lacunar spinel GaMo4S8 (space group F-43m, cubic) by DFT (PBEsol) -> largest atomic magnetic moment 0.15 Bohr magnetons, Js 0.05 T, magnitude of the spin polarisation P at the Fermi energy 62 %, energy gain of the FM state over the most stable alternative spin configuration 5 meV per magnetic atom
KTi2F7 (space group C2/c) by r2SCAN+U -> largest atomic magnetic moment 0.73 Bohr magnetons, Js 0.15 T, energy gain of the FM state over the most stable alternative spin configuration 3 meV per magnetic atom
KNi2S2 (space group I4/mmm, tetragonal) by DFT (r2SCAN) (remark: the magnetic order is undecided) -> largest atomic magnetic moment 1.10 Bohr magnetons, Js 0.36 T, magnitude of the spin polarisation P at the Fermi energy 39 %, energy gain of the FM state over the most stable alternative spin configuration 1 meV per magnetic atom
NiPdO2 (space group R-3m) by DFT (r2SCAN) (remark: the magnetic order is undecided) -> largest atomic magnetic moment 1.03 Bohr magnetons, Js 0.29 T, magnitude of the spin polarisation P at the Fermi energy 74 %, energy gain of the FM state over the most stable alternative spin configuration 1.5 meV per magnetic atom
Co2NbSi (space group Fm-3m, cubic) by DFT (r2SCAN) -> largest atomic magnetic moment 1.41 Bohr magnetons, Js 0.68 T, magnitude of the spin polarisation P at the Fermi energy 80 %, energy gain of the FM state over the most stable alternative spin configuration 79.1 meV per magnetic atom
TaMoO4 (space group I41md, tetragonal) by r2SCAN+U -> largest atomic magnetic moment 1.69 Bohr magnetons, Js 0.00 T, energy gain of the FM state over the most stable alternative spin configuration -9 meV per magnetic atom
K5Mo11O31 (space group P2) by r2SCAN+U (remark: the magnetic order is undecided) -> largest atomic magnetic moment 0.97 Bohr magnetons, Js 0.13 T, magnitude of the spin polarisation P at the Fermi energy 100 %, energy gain of the FM state over the most stable alternative spin configuration -71 meV per magnetic atom
GdLuAl2 (space group P4/mmm, tetragonal) by DFT (r2SCAN) -> largest atomic magnetic moment 7.23 Bohr magnetons, Js 0.92 T, magnitude of the spin polarisation P at the Fermi energy 15 %, energy gain of the FM state over the most stable alternative spin configuration 2 meV per magnetic atom
TiF2 (space group P42/mnm, tetragonal) by r2SCAN+U -> largest atomic magnetic moment 1.40 Bohr magnetons, Js 0.00 T, energy gain of the FM state over the most stable alternative spin configuration -1.5 meV per magnetic atom
tetragonal spinel CuCr2O4 by r2SCAN+U -> largest atomic magnetic moment 2.40 Bohr magnetons [experiment: ordered moment = 2.61 μB (for Cr, the total of its ferrimagnetic and antiferromagnetic components, at 2 K, by neutron diffraction, on a powder)]
Rb2MnS2 (space group P42/mcm, tetragonal) by DFT (r2SCAN) -> largest atomic magnetic moment 4.09 Bohr magnetons, Js 0.00 T, energy gain of the FM state over the most stable alternative spin configuration -161 meV per magnetic atom
Co2Ge3Se8 (space group I-4, tetragonal) by DFT (r2SCAN) -> largest atomic magnetic moment 2.24 Bohr magnetons, Js 0.00 T, energy gain of the FM state over the most stable alternative spin configuration -119 meV per magnetic atom
FeOF (space group Ama2) by r2SCAN+U -> largest atomic magnetic moment 3.87 Bohr magnetons, Js 0.00 T, energy gain of the FM state over the most stable alternative spin configuration -222 meV per magnetic atom [experiment: FeOF (P42/mnm): ordered moment = 4.8 μB (for Fe, 4.2 K)]
MoSeCl3 (space group C2/c, monoclinic) by DFT (PBE) -> largest atomic magnetic moment 0.76 Bohr magnetons, Js 0.00 T, energy gain of the FM state over the most stable alternative spin configuration -20 meV per magnetic atom
K2CoMnF6 (space group P4/mmm, tetragonal) by r2SCAN+U -> largest atomic magnetic moment 4.19 Bohr magnetons, Js 0.00 T, energy gain of the FM state over the most stable alternative spin configuration -44 meV per magnetic atom
AgF2 (space group C2, monoclinic) by DFT (r2SCAN) -> largest atomic magnetic moment 0.47 Bohr magnetons, Js 0.00 T, energy gain of the FM state over the most stable alternative spin configuration -68.8 meV per magnetic atom [experiment: AgF2 (Pbca): ordered moment = 0.7 μB (for Ag)]